{"compound": "Fe2Co3Pt2Ni", "space_group": "I-4m2, no. 119", "method": "PET-OMat-S (machine-learned potential)", "lowest optical-branch frequency at the BZ center (negative for an imaginary mode) [1/cm]": 99.75}
{"compound": "hexagonal-diamond germanium", "measured": "Ge (Fd-3m): volume = 22.63 Å³/atom (298 K, diffraction)", "method": "N12", "mean atomic volume [Å³ per atom]": 23}
{"compound": "InAu2Sb", "space_group": "Pm", "method": "DFT (r2SCAN)", "DOS within ~0.4 eV of E_F [states/eV per atom]": 0.388}
{"compound": "Ni2VTaO6", "space_group": "R3, no. 146", "method": "AM05", "maximum atom-resolved spin moment [μB]": 1.488}